PBE run on ordered Si0.125Ge0.875 (Amm2), As(Ge) (site 2 of 5), 1 out of 28 finished: unit-cell parameter a = 4.084 Å, unit-cell edge length b = 8.106 Å, unit-cell parameter c = 11.44 Å, average bond length at the dopant site (4 nearest neighbors) = 2.548 Å, volume change per atom = 0.729 %
optB86b-vdW run on fluorite-type PtAl2(110) slab (Fm-3m), 6.3 Å slab (remark: doubtful: it includes the strain energy of another functional's geometry) finished: surface energy per unit area = 1.60 J m⁻²
PET-MAD-S 1.6 (machine-learned potential) run on double perovskite Cs2AgInF6 (Fm-3m) finished: E_form = -2.66 eV atom⁻¹
PET-OMat-S (machine-learned potential) run on GeBiSbTe4 (R3m), nanosheet, 2 layers thick (remark: doubtful: it includes the strain energy of another functional's geometry) finished: cleaving energy = 0.07 J m⁻²
AM05 run on VMo3Co4Si4 (P-43m) (remark: doubtful) finished: DOS within ~0.4 eV of E_F = 0.940 states/eV per atom, spin polarisation in the vicinity of the Fermi level = 22.42 %
LDA run on Mn2ZnAl (P4/mmm), (110) surface, 5.7 Å film (remark: doubtful: it includes the strain energy of another functional's geometry) finished: surface energy per unit area = 2.51 J m⁻²
PBEsol run on HfZrTi4N6(100) slab (C2/m), 13.8 Å slab finished: work function = 3.36 eV
PBE run on ordered PbZr0.5Ti0.5O3 (Fm-3m) (remark: doubtful) finished: electron band mass = 0.73 m_e
PET-MAD-S 1.6 (machine-learned potential) run on TiTaAl2 (Pmmm), Nb(Ta), 1 out of 8 finished: energy of substitution = -0.11 eV
r2SCAN run on WN(10-10) slab (P63mc), 10.0 Å slab (remark: doubtful: it includes the strain energy of another functional's geometry) finished: surface energy per unit area = 1.09 J m⁻²
PBE run on ordered Sr0.5Ca0.5HfO2F2 (Pm) finished: D_calc = 6.634 g/cm^3, mean distance to the closest neighbouring atom = 2.170 Å, unit-cell parameter a = 6.496 Å, unit-cell edge length b = 3.744 Å, unit-cell parameter c = 6.789 Å, angle between the a and c axes of the conventional cell = 108.7 degrees
LDA run on ordered CdS0.25Se0.75 (Cm), As(Se) (site 2 of 3), x_As = 16.7% finished: unit-cell parameter a = 15.70 Å, unit-cell edge length b = 4.147 Å, unit-cell parameter c = 7.314 Å, average bond length at the dopant site (4 nearest neighbors) = 2.551 Å, volume change per atom = -0.440 %
HSE06 run on rock-salt BaS (Fm-3m), N substituting for S, 25% N finished: calculated widest DOS gap near the Fermi level E_F = 1.080 eV, calculated HOMO-LUMO energy gap ΔE_HL = 0.000 eV, total magnetic moment per cell = 1 Bohr magnetons, maximum atom-resolved spin moment = 1.018 Bohr magnetons [lab value: undoped BaS (Fm-3m): band gap = 4.0 eV]
PBEsol run on Ga2BiSe4 (P4/nnc), neutral Bi vacancy, 28-atom cell (remark: doubtful: the moment doesn't fit the electron count, so bands are partly filled on this k-mesh) finished: total magnetic moment per cell = 0.778 Bohr magnetons, maximum atom-resolved spin moment = 0.077 Bohr magnetons
PBEsol run on ZrTi5N6 (P-3m1), neutral N vacancy (site 1 of 3), 48-atom cell, from the pure elements finished: formation energy = 3.12 eV
PBE run on CoNiGeSi(100) slab (P21), 13.7 Å slab finished: surface energy per unit area = 1.06 J m⁻²
PBE run on CuGaSSe (Cc) finished: hole effective mass m_h* harmonically averaged over directions = 0.208 m_e, G_H = 31.97 GPa, VRH-averaged elastic modulus E = 82.72 GPa, Poisson's ratio (Voigt–Reuss–Hill average) = 0.294, polycrystalline longitudinal sound velocity = 4.745 km/s
optB86b-vdW run on HfZr2N3 (Immm) finished: DOS within ~0.2 eV of E_F = 0.319 states/eV per atom
PBE run on Sc2VN3(10-10) slab (P-3m1), 10.7 Å slab finished: DOS within ~0.2 eV of E_F = 0.417 states/eV per atom
PBE+D3(BJ) run on thortveitite-type Mg2As2O7(110) slab, 10.2 Å slab (remark: doubtful: it includes the strain energy of another functional's geometry) finished: surface energy per unit area = 0.73 J m⁻²
PBE run on Ca2Mg3Si (R-3m), Sb(Si), 1 out of 4 finished: energy of substitution = -1.09 eV
PET-OMat-S+D3(BJ) (machine-learned potential) run on ordered In0.5Ga0.5Se (P-3m1) finished: cell volume per atom = 27.0 Å3/atom
r²SCAN+rVV10 run on ordered Sn0.5Ge0.5Se0.5S0.5, nanosheet finished: calculated energy band gap = 0.84 eV
LDA run on δ-GaSe (P63mc) (remark: doubtful: it includes the strain energy of another functional's geometry) finished: E_form = -0.53 eV atom⁻¹ [lab value: GaSe (phase not stated): formation enthalpy = -161.2 kJ/mol, or -0.8354 eV/atom]
r²SCAN+rVV10 run on orthorhombic CrI2, nanosheet, 2 layers thick finished: E_vac − E_CBM = 4.42 eV
HSEsol run on ordered Ga0.5Al1.5BN3 (P31m) finished: calculated widest DOS gap near the Fermi level E_F = 5.279 eV, calculated HOMO-LUMO energy gap ΔE_HL = 5.279 eV
PBE run on layered hexagonal AlN(0001) slab (P63/mmc), 8.4 Å slab finished: ionization potential = 5.41 eV [lab value: AlN (P63mc): ionisation energy = 9.5 eV (air-exposed epitaxial film, unchanged after sputter and anneal, synchrotron ARUPS)]
PBEsol run on CaMg2Sb2 (P-3m1) finished: unit-cell parameter a = 4.642 Å, unit-cell parameter c = 7.463 Å, D_calc = 3.960 g/cm^3, mean distance to the closest neighbouring atom = 2.920 Å, shortest interatomic contact = 2.843 Å [lab value: a = 4.66, c = 7.58 Å (CaAl2Si2 type, trigonal, literature diffraction), density = 3.95 g/cm³ (Al2CaSi2 type, direct density measurement)]
optB88-vdW run on ilmenite-type LiNbO3 (R-3), (0001) surface, 4.7 Å film finished: ionization potential = 6.88 eV
PBE run on BiSb(010) slab (P21/m), 6.7 Å slab finished: ionization potential = 4.51 eV
r2SCAN run on Y2GeSiO7 (Cm) finished: cell volume per atom = 13.6 Å3/atom
PBEsol run on ordered ZnS0.5Se0.5(010) slab (Cm), 7.8 Å slab finished: E_vac − E_CBM = 3.69 eV